Computed values

formula & space group & case & observed & functional & remark & result \\
\hline
Sc4AlN5 & R-3m & - & - & r²SCAN & doubtful: it includes the strain energy of another functional's geometry & formation energy from the elements -2.02 eV atom⁻¹ \\
hexagonal CoAg₂Cu & No. 187 & +1% biaxial strain parallel to (0001), zero out-of-plane strain & - & PET-OMat-S (machine-learned potential) & - & E_strain 2.364 meV atom⁻¹; average in-plane normal stress (+ tensile, − compressive) 2.452 GPa \\
monoclinic YLuTa₂O₈ & No. 5 & +3% uniaxial deformation along [010] & - & WC & - & computed E_gap 3.98 eV \\
hexagonal NbSTe & No. 187 & - & - & PBE+D3(BJ) & - & calculated density 6.513 g cm⁻³; average nearest-neighbor distance 2.637 Å; unit-cell edge length a 3.392 Å; cell length c 12.92 Å; ⟨d_NN⟩ (Nb site, 6-fold coordination) 2.637 Å \\
rock-salt lanthanum monotelluride & No. 225 & - & volume = 33.22 Å³/atom (diffraction) & SevenNet-l3i5 (machine-learned potential) & - & volume per atom 34.2 A^3/atom \\
trigonal InGa₄AlN₆ & No. 156 & -1% uniaxial deformation along [0001] & - & revPBE & - & hole eff. mass (directional harmonic avg.) 0.654 mₑ \\
tetragonal In₂AlAs₃ & No. 119 & - & - & HSE06 & - & computed direct band gap 0.828 eV \\
rhombohedral PdNi & No. 166 & +1.5% equibiaxial strain in (0001) & - & MEAM (force field) & - & volume per atom 13.4 A^3/atom \\
orthorhombic RbMnVF₆ & No. 74 & - & - & PBE+U & - & net magnetization 0.00 μ_B/atom \\
tetragonal SnGeO₄ & No. 119 & +1.2% uniaxial deformation along [001] & - & PBE & - & volume per atom 12.6 A^3/atom \\
monoclinic SnTi₂O₆ & No. 5 & - & - & PBEsol & - & shortest Ti–neighbor distance in the first coordination shell 1.803 Å; longest Ti bond length in the first coordination shell 1.816 Å \\
hexagonal WPF & No. 187 & - & - & rev-vdW-DF2 & - & volume per atom 15.0 A^3/atom \\